{"compound": "La₂S₂Te", "space_group": "I4/mmm", "system": "at 4 GPa", "method": "DFT (PBEsol)", "remark": "doubtful", "static dielectric constant ε0": 28.6}
{"compound": "cubic lead titanate", "system": "started as Pmmm", "method": "LAK", "remark": "doubtful: it includes the strain energy of another functional's geometry", "ΔHf [eV per atom]": -2.63, "observed": "PbTiO3 (distorted CaTiO3 type, P4mm): formation enthalpy -286.5 kcal/mol, or -2.485 eV/atom (298 K)"}
{"compound": "Zn2SSe", "space_group": "P3m1", "system": "+1% biaxial strain in the (0001) plane", "method": "mBJ", "electron band mass [mₑ]": 0.24}
{"compound": "Pb2Ga2S5", "space_group": "P-3m1", "method": "rev-vdW-DF2", "electronic density of states near the Fermi level (within about 0.2 eV) [states/eV per atom]": 0.072}
{"compound": "MnCoNi₆", "space_group": "P4/mmm", "system": "+4.5% biaxial strain in the (001) plane, other dimensions held", "method": "DFT (PBE)", "total magnetic moment per atom [Bohr magnetons per atom]": 1.19}
{"compound": "Al₃PAs₂", "space_group": "I4̄m2", "system": "on the lattice of Ga3PAs2", "method": "DFT (PBEsol)", "remark": "doubtful", "electron band mass [mₑ]": 0.31}
{"compound": "Ga₃AlP₄", "space_group": "P4̄m2", "method": "DFT (PBE)", "ΘD (elastic) [K]": 449.0}
{"compound": "BeF2", "space_group": "Ibam", "method": "PBE+D3(BJ)", "density [g cm⁻³]": 2.264, "average distance from each atom to its closest neighbor [angstrom]": 1.590, "unit-cell parameter a [angstrom]": 4.416, "lattice constant b [angstrom]": 7.048, "lattice constant c [angstrom]": 4.432, "mean distance between the fluorine site and the 2 closest atoms [angstrom]": 1.590, "observed": "BeF2 (amorphous): density 1.986 g/cm³ (298 K)"}
{"compound": "GeBi2As2I2", "space_group": "R-3m", "method": "DFT (PBE)", "remark": "doubtful: it includes the strain energy of another functional's geometry", "ΔHf [eV per atom]": -0.18}
{"compound": "titanium dioxide (TiO₂)", "space_group": "P3₁21", "system": "+1% uniaxial strain along [11-20], other dimensions held", "method": "mBJ", "electron band mass [mₑ]": 1.38, "observed": "unstrained TiO2 (anatase, I41/amd): electron mass 1 m_e (approximate)"}
{"compound": "PtZrSSe₃", "system": "free-standing 2D crystal", "method": "HSE06@PBE", "computed minimum direct band gap [eV]": 1.694}
{"compound": "WHfS₄", "space_group": "I4̄", "method": "DFT (PBE)", "ΔHf [eV per atom]": -0.56}
{"compound": "WCrO₆", "space_group": "P4/mmm", "method": "PET-MAD-S 1.6 (machine-learned potential)", "average volume per atom [A^3/atom]": 12.7}
{"compound": "HfSn₃O₈", "space_group": "Cmmm", "method": "DFT (PBEsol)", "electron band mass [mₑ]": 0.19}
{"compound": "NaCl-type sodium iodide", "system": "+1% biaxial strain in the (111) plane", "method": "DFT (PBEsol)", "average volume per atom [A^3/atom]": 33.2, "observed": "unstrained NaI (Fm-3m): volume 33.90 Å³/atom (diffraction)"}
{"compound": "titanium orthosilicate (TiSiO₄)", "space_group": "F4̄3m", "method": "DFT (PBE)", "mean electronic dielectric constant ε∞": 2.582}
{"compound": "LaPb2TaO6", "space_group": "R3", "system": "R3 order with 59% unlike pairs", "method": "DFT (PBE)", "electron band mass [mₑ]": 1.34}
{"compound": "Hg₄S₂SeTe", "space_group": "P3m1", "system": "P3m1 order with 40% unlike pairs", "method": "DFT (PBE)", "average volume per atom [A^3/atom]": 30.6}
{"compound": "Cd₂STe", "space_group": "Cm", "system": "+3% biaxial strain in the (010) plane", "method": "Stillinger-Weber (force field)", "strain energy [meV/atom]": 15.18, "direction-averaged in-plane stress σip (positive for tension) [GPa]": 2.711}
{"compound": "Nb₆PtAl", "space_group": "Pm3̄", "method": "DFT (PBE)", "electronic density of states near the Fermi level (within about 0.2 eV) [states/eV per atom]": 1.371}
{"compound": "stannite-type Cu₂FeGeS₄", "system": "+1.6% uniaxial strain along [001], other dimensions held", "method": "SevenNet-0 (machine-learned potential)", "remark": "not the ground state", "strain energy [meV/atom]": 1.279, "σ (uniaxial, tension positive) [GPa]": 1.368}
{"compound": "strontium hafnium sulfide (SrHfS₃)", "space_group": "P3m1", "method": "GW (G0W0 from PBE)", "computed bandgap energy [eV]": 2.35}
{"compound": "skutterudite BaFe₄Sb₁₂", "method": "r2SCAN meta-GGA", "remark": "doubtful: it includes the strain energy of another functional's geometry", "ΔHf [eV per atom]": -0.10}
{"compound": "KLiBi₂O₆", "space_group": "R3", "method": "MACE-MPA-0 (machine-learned potential)", "average volume per atom [A^3/atom]": 14.4}
{"compound": "Zr₆FeTe₂", "space_group": "P6̄2m", "system": "+1.5% shear strain between [0001] and [11-20]", "method": "DFT (PBEsol)", "electronic density of states near the Fermi level (within about 0.2 eV) [states/eV per atom]": 0.856, "strain energy [meV/atom]": 1.136, "τ [GPa]": 1.163}
{"compound": "In₄NPSb₂", "space_group": "R3m", "system": "at 1 GPa", "method": "optB88-vdW", "electronic density of states near the Fermi level (within about 0.2 eV) [states/eV per atom]": 0.175}
{"compound": "CdHgBr₄", "space_group": "P4̄m2", "system": "-0.75% biaxial strain in the (001) plane", "method": "HSE06@PBE", "computed bandgap energy [eV]": 2.80}
{"compound": "YSc4N5", "space_group": "R-3m", "system": "-4.5% biaxial strain in the (0001) plane", "method": "DFT (PBEsol)", "unit-cell parameter a [angstrom]": 3.074, "lattice constant c [angstrom]": 40.28, "density [g cm⁻³]": 5.119, "average distance from each atom to its closest neighbor [angstrom]": 2.214, "shortest center-to-vertex distance in the N coordination polyhedron [angstrom]": 2.202, "maximum distance from N to its first-shell neighbors [angstrom]": 2.316}
{"compound": "HfWO5", "space_group": "Pmn21", "method": "PET-OMAD-S (machine-learned potential)", "average volume per atom [A^3/atom]": 14.1}
{"compound": "argutite (germanium dioxide)", "system": "+2% biaxial strain in the (100) plane, other dimensions held", "method": "DFT (PBE)", "strain energy [meV/atom]": 11.59, "direction-averaged in-plane stress σip (positive for tension) [GPa]": 9.701}
{"compound": "LiCuBr₂", "space_group": "P4̄m2", "system": "-0.75% biaxial strain in the (001) plane", "method": "PBE+D3(BJ)", "computed minimum direct band gap [eV]": 1.861}
{"compound": "defect chalcopyrite cadmium gallium selenide", "method": "DFT (PBEsol)", "average volume per atom [A^3/atom]": 25.3, "observed": "volume 25.28 Å³/atom (diffraction)"}